Formula	Symmetry	Case	Method	Remark	Result	experimental value
KYTi2O6	P4/mmm	-	r²SCAN	-	ΔH_f -3.32 eV per atom	-
cubic PbTiO3	Pm-3m	started as Pmmm	HSE06	-	calculated direct band gap 2.757 eV	-
Cs2YAgCl6	Fm-3m	-1% biaxial strain in the (001) plane	PBEsol	-	ρ_calc 3.840 g/cm3; average distance from each atom to its closest neighbor 2.823 Å; shortest Cl–neighbor distance in the first coordination shell 2.595 Å; distance from Cl to its farthest first-shell neighbor 2.729 Å; lattice strain Δd/d_0 of the (001) planes 1.015 %	-
Fe2PtPd	Cmmm	-	SevenNet-0 (machine-learned potential)	-	Voigt–Reuss–Hill shear modulus 59.67 GPa; VRH-averaged elastic modulus E 155.1 GPa; ν_VRH 0.300; aggregate compressional wave velocity V_P 4.102 km/s; isotropic aggregate V_S 2.193 km/s; Debye temperature (elastic) 303.8 K	-
CsYHf2O6	P4/mmm	-	MACE-MPA-0 (machine-learned potential)	-	volume 14.2 Å3/atom	-
TiPtSi	F222	-	PBEsol	doubtful: it includes the strain energy of another functional's geometry	ΔH_f -0.63 eV per atom	-
Co3NiSi8	Cmmm	-	PBE	-	volume 12.9 Å3/atom	-
HfSnO4	Pmc2_1	on the lattice of HfTiO4	PBEsol	-	average distance from each atom to its closest neighbor 1.967 Å; avg. NN distance at the Sn site (5 neighbors) 2.018 Å	-
NaLaZr2O6	Imm2	+3.6% biaxial strain in the (001) plane	PBEsol	-	distance from La to its farthest first-shell neighbor 2.459 Å; lattice strain Δd/d_0 of the (001) planes -2.765 %	-
K2BiNbO6	Fm-3m	on the lattice of K2TaNbO6	PBE	-	lowest optical phonon frequency at Γ (imaginary shown as negative) 36.13 cm^-1; optical birefringence (extraordinary minus ordinary) 0.000	-
alpha-gallium nitride	-	+2.4% biaxial strain in the (10-10) plane, other dimensions held	HSE06@PBE	-	calculated band-gap energy 2.44 eV	unstrained GaN (wurtzite, P63mc): band gap = 3.45 eV (298 K)
L10 CoPt	-	-	PBEsol	-	density of states N(E) averaged over approximately E_F ± 0.2 eV 1.166 states/eV per atom; ⟨v_F⟩ 3.718 10⁵ m/s; spin polarisation of the electronic states near the Fermi level -64.92 %; highest spin moment of any atom 1.913 μB	ordered moment = 1.7 μB (for Co, on a powder)